When tetragonal Mn2Co4SiGe (space group No. 123) is calculated with DFT (PBEsol), the unit-cell parameter a is 3.960 angstrom, the c is 5.620 angstrom, the crystal density is 8.410 g/cm^3 and the nearest-neighbor distance averaged over all atoms is 2.418 angstrom.

When rhombohedral ordered Mg0.25Hg0.75S (space group No. 160) is calculated with hybrid DFT (HSE06), the unit-cell parameter a is 4.151 angstrom, the c is 40.50 angstrom, the crystal density is 6.218 g/cm^3, the nearest-neighbor distance averaged over all atoms is 2.522 angstrom, the min. S–1NN distance is 2.451 angstrom and the maximum first-shell bond length around sulfur is 2.567 angstrom.

When orthorhombic ordered Hf1.5Ti0.5Ru (space group No. 38) is calculated with DFT (PBEsol), the unit-cell parameter a is 4.508 angstrom, the cell length b is 4.510 angstrom, the c is 10.19 angstrom, the crystal density is 12.59 g/cm^3 and the nearest-neighbor distance averaged over all atoms is 2.734 angstrom.

When tetragonal Ca2SnPbAsP (space group No. 99) (biaxial ε∥ = +2%, (001) plane) is calculated with DFT (r2SCAN), the unit-cell parameter a is 4.339 angstrom, the c is 8.979 angstrom, the crystal density is 5.028 g/cm^3, the nearest-neighbor distance averaged over all atoms is 2.671 angstrom, the min. As–1NN distance is 2.640 angstrom and the maximum first-shell bond length around arsenic is 3.070 angstrom.

When orthorhombic Sn2GeTe3 (space group No. 71) is calculated with DFT (r2SCAN), the unit-cell parameter a is 4.402 angstrom, the cell length b is 6.250 angstrom, the c is 13.25 angstrom, the crystal density is 6.311 g/cm^3 and the nearest-neighbor distance averaged over all atoms is 3.075 angstrom.

We ran DFT (r2SCAN) on RuPdSi4 (space group R-3m) and found that its unit-cell parameter a is 4.027 angstrom, its c is 19.68 angstrom, its crystal density is 5.764 g/cm^3 and its nearest-neighbor distance averaged over all atoms is 2.437 angstrom.

We ran DFT (r2SCAN) on tetragonal silver copper iodide AgCu2I4 (space group No. 111) (under 1 GPa) and found that its unit-cell parameter a is 5.935 angstrom, its c is 6.209 angstrom, its crystal density is 5.638 g/cm^3, its nearest-neighbor distance averaged over all atoms is 2.602 angstrom and its average nearest-neighbor distance at the 3-coordinate I site is 2.637 angstrom.

When PdIn2F5 (space group P4/mmm) is calculated with DFT (r2SCAN), the unit-cell parameter a is 5.939 angstrom, the c is 4.236 angstrom, the crystal density is 4.791 g/cm^3, the nearest-neighbor distance averaged over all atoms is 2.234 angstrom, the min. F–1NN distance is 1.962 angstrom and the maximum first-shell bond length around fluorine is 2.118 angstrom.

Experiment gives unstrained SrSnO3 (perovskite, Pnma) a density of 6.434 g/cm³ (from unit-cell volume). When cubic SrSnO3 (space group Pm-3m) (+3% biaxial strain in the (111) plane) is calculated with hybrid DFT (HSE06), the unit-cell parameter a is 4.115 angstrom, the crystal density is 6.069 g/cm^3, the nearest-neighbor distance averaged over all atoms is 2.219 angstrom, the min. Sr–1NN distance is 2.862 angstrom, the maximum first-shell bond length around strontium is 2.957 angstrom and the relative change in the (111) interplanar spacing is -1.985 %.

We ran DFT (r2SCAN) on orthorhombic lanthanum yttrium scandium phosphide LaY2ScP4 (space group No. 74) (biaxial ε∥ = -2.25%, (001) plane) and found that its unit-cell parameter a is 7.898 angstrom, its cell length b is 11.16 angstrom, its c is 8.196 angstrom, its crystal density is 4.466 g/cm^3, its nearest-neighbor distance averaged over all atoms is 2.777 angstrom and its min. Sc–1NN distance is 2.790 angstrom.

We ran DFT (PBEsol) on tetragonal Fe-Co-Ga compound FeCo2Ga3 (space group No. 123) (biaxial ε∥ = +2%, (001) plane) and found that its unit-cell parameter a is 2.901 angstrom, its c is 8.354 angstrom, its crystal density is 9.046 g/cm^3, its nearest-neighbor distance averaged over all atoms is 2.471 angstrom, its min. Fe–1NN distance is 2.470 angstrom and its maximum first-shell bond length around iron is 2.470 angstrom.

We ran hybrid DFT (HSE06) on trigonal cesium indium molybdenum oxide CsInMo2O8 (space group No. 164) (+2.4% [11-20] uniaxial strain) and found that its unit-cell parameter a is 5.870 angstrom, its c is 8.239 angstrom, its crystal density is 3.771 g/cm^3, its nearest-neighbor distance averaged over all atoms is 1.909 angstrom, its min. Cs–1NN distance is 3.316 angstrom and its maximum first-shell bond length around cesium is 3.511 angstrom.

We ran DFT (r2SCAN) on cubic W-Mg compound WMg6 (space group No. 225) and found that its unit-cell parameter a is 8.472 angstrom, its crystal density is 3.601 g/cm^3 and its nearest-neighbor distance averaged over all atoms is 2.995 angstrom.

We ran r2SCAN+rVV10 on rhombohedral NbPtS2Se2 (space group No. 160) (under 3 GPa) and found that its unit-cell parameter a is 3.432 angstrom, its c is 33.64 angstrom, its crystal density is 7.407 g/cm^3, its nearest-neighbor distance averaged over all atoms is 2.480 angstrom and its average nearest-neighbor distance at the 6-coordinate Pt site is 2.465 angstrom.

Experiment gives BaCu2Se2 (Pnma) a = 9.594, b = 4.214, c = 10.775 Å (diffraction, on the paper's own axes). We ran DFT (r2SCAN) on orthorhombic BaCu2Se2 (biaxial ε∥ = +3%, (001) plane) and found that its unit-cell parameter a is 9.877 angstrom, its cell length b is 4.324 angstrom, its c is 10.55 angstrom, its crystal density is 6.227 g/cm^3, its nearest-neighbor distance averaged over all atoms is 2.621 angstrom and its min. Ba–1NN distance is 3.171 angstrom.

When tetragonal V-Ta compound V3Ta5 (space group No. 123) is calculated with DFT (r2SCAN), the unit-cell parameter a is 3.187 angstrom, the c is 12.88 angstrom, the crystal density is 13.43 g/cm^3, the nearest-neighbor distance averaged over all atoms is 2.731 angstrom, the min. V–1NN distance is 2.722 angstrom and the maximum first-shell bond length around vanadium is 2.751 angstrom.

We ran DFT (PBEsol) on Cr3Pt12Al (space group P4/mmm) and found that its unit-cell parameter a is 3.866 angstrom, its c is 15.46 angstrom, its crystal density is 18.14 g/cm^3 and its nearest-neighbor distance averaged over all atoms is 2.725 angstrom.

We ran r2SCAN+rVV10 on trigonal hafnium tin platinum sulfide HfSn2PtS8 (space group No. 156) (biaxial ε∥ = +1.2%, (0001) plane) and found that its unit-cell parameter a is 3.663 angstrom, its c is 22.98 angstrom, its crystal density is 5.394 g/cm^3, its nearest-neighbor distance averaged over all atoms is 2.526 angstrom, its min. Sn–1NN distance is 2.571 angstrom and its maximum first-shell bond length around tin is 2.573 angstrom.

We ran HSE06+D3 on Hf3PtSe8 (space group P1) (-1% biaxial strain in the (001) plane) and found that its unit-cell parameter a is 7.263 angstrom, its cell length b is 7.282 angstrom, its c is 11.60 angstrom, its crystal density is 7.765 g/cm^3, its nearest-neighbor distance averaged over all atoms is 2.575 angstrom and its min. Se–1NN distance is 2.512 angstrom.

Experimentally, unstrained Fe3Pt (L1_2, Pm-3m) has a = 3.73 Å (ordered, below 850 C). We ran DFT (r2SCAN) on L12 Fe3Pt (space group Pm-3m) (+1% biaxial strain in the (111) plane) and found that its unit-cell parameter a is 3.736 angstrom, its crystal density is 11.56 g/cm^3, its nearest-neighbor distance averaged over all atoms is 2.610 angstrom, its min. Fe–1NN distance is 2.610 angstrom, its maximum first-shell bond length around iron is 2.673 angstrom and its relative change in the (111) interplanar spacing is -2.608 %.

We ran DFT (PBEsol) on monoclinic silver chromium gallium oxide Ag2CrGaO4 (space group No. 12) and found that its unit-cell parameter a is 5.102 angstrom, its cell length b is 2.980 angstrom, its c is 12.37 angstrom, its crystal density is 7.089 g/cm^3, its nearest-neighbor distance averaged over all atoms is 2.006 angstrom and its lattice parameter β (conventional cell) is 90.42 deg.

When tetragonal hafnium zirconium titanium nitride Hf6ZrTiN2 (space group No. 139) is calculated with DFT (r2SCAN), the unit-cell parameter a is 6.332 angstrom, the c is 8.944 angstrom, the crystal density is 11.46 g/cm^3 and the nearest-neighbor distance averaged over all atoms is 2.423 angstrom.

When rhombohedral BaSrScNbO6 (space group No. 146) is calculated with DFT (r2SCAN), the unit-cell parameter a is 5.781 angstrom, the c is 14.13 angstrom, the crystal density is 5.590 g/cm^3 and the nearest-neighbor distance averaged over all atoms is 2.148 angstrom.

We ran DFT (r2SCAN) on orthorhombic Fe-Co-Mn compound FeCoMn (space group No. 62) (-1% [010] uniaxial strain) and found that its unit-cell parameter a is 4.256 angstrom, its cell length b is 3.825 angstrom, its c is 7.335 angstrom, its crystal density is 9.439 g/cm^3, its nearest-neighbor distance averaged over all atoms is 2.374 angstrom and its min. Fe–1NN distance is 2.371 angstrom.